First-principles data

sodium monosilicide (NaSi) in C2/c was studied in vdW-DF-cx, where its average volume per atom equals 23.6 Å³ per atom. In the lab, it shows a volume of 24.23 Å³/atom (293 K, diffraction).
bismuth monotelluride (BiTe) in P3̄m1 was studied in PBE+D3(BJ), where its average volume per atom equals 33.7 Å³ per atom. Measurements on it find a volume of 33.94 Å³/atom (diffraction).
Within WC, CuCdS₂ in C2/m is found to have an average volume per atom of 18.4 Å³ per atom.
Within MEAM (force field), rocksalt titanium(IV) carbide ((111) in-plane biaxial strain of +3%) is found to have an average volume per atom of 11.2 Å³ per atom. Experiment gives unstrained TiC (Fm-3m) a volume of 10.13 Å³/atom (diffraction).
Within PBEsol, rutile rhodium(IV) oxide (+2.25% strain applied along the [110] axis) is found to have an average volume per atom of 10.4 Å³ per atom.
gray As in R-3m (+2.4% uniaxial strain along [1-100]) was studied in SevenNet-l3i5+D3(BJ) (machine-learned potential), where its average volume per atom equals 21.3 Å³ per atom. Experiment gives unstrained As (R-3m) a volume of 21.33 Å³/atom (78 K, diffraction).
Within LDA, θ-tantalum(III) nitride in P6̄m2 is found to have an average volume per atom of 10.4 Å³ per atom. Experiment gives it a volume of 10.78 Å³/atom (diffraction).
Within PBE, Sc₂AlN₃ in R3 is found to have an average volume per atom of 12.6 Å³ per atom.
Within MACE-MPA-0 (machine-learned potential), Sr₂TiSnO₆ in P4mm ((001) in-plane biaxial strain of +1.5%) is found to have an average volume per atom of 13.4 Å³ per atom.
8H-zinc monosulfide was studied in Stillinger-Weber (force field), where its average volume per atom equals 19.7 Å³ per atom. In experiments on ZnS (P63mc), the volume is 19.71 Å³/atom (8-layer polytype, diffraction).
Within vdW-DF-cx, alpha-HgI2 in P42/nmc (+2.4% biaxial strain in the (001) plane) (remark: doubtful: it relaxed to a cell whose proportions differ from the given one's by over 8%) is found to have an average volume per atom of 37.5 Å³ per atom. Experiment gives unstrained HgI2 (P42/nmc) a volume of 39.46 Å³/atom (diffraction).
Within PET-OMat-S (machine-learned potential), NbMo in R3̄m is found to have an average volume per atom of 17.5 Å³ per atom.